DFT results

- MnRu3Ga2 in P-3m1, on the lattice of MnNi3Ga2: SevenNet-0 (machine-learned potential) lowest optical phonon frequency at Γ (imaginary shown as negative) 117.5 cm⁻¹
- 3R-gallium monoselenide: LDA (remark: doubtful: it includes the strain energy of another functional's geometry) relative energy E$_{rel}$ (reference: P63/mmc structure) -0.49 meV per atom
- CuC2N3 in Cmcm: LDA (remark: doubtful: it relaxed to a cell whose proportions differ from the given one's by over 8%; without LO-TO splitting) ω$_{max}$(Γ) 2378 cm⁻¹ [observed: highest zone-centre phonon = 2294 cm⁻¹ (powder, Raman and infrared spectroscopy)]
- Lu$_{2}$BiAsO$_{8}$ in C2, #5, biaxially strained by -2.4% in the (001) plane: HSE12 calculated minimum direct energy gap 3.793 eV
- Al3B2P5 in R3m: r2SCAN (remark: doubtful: the k-mesh, or the interpolation on it, may be too coarse) c-axis component of the lattice thermal conductivity tensor at 300 K 25.61 W/(m K)
- CuTiSn in P6$_{3}$mc, #186: PET-OMAD-S (machine-learned potential) mean atomic volume 16 Å3/atom
- VNi2Al3 in P4/mmm: r2SCAN out-of-plane (c-axis) ρλ product 12.29 10⁻¹⁶ Ω m²
- ZrS3 in P21/m, +3% uniaxial strain along [010]: r2SCAN+D3(BJ) mean atomic volume 21 Å3/atom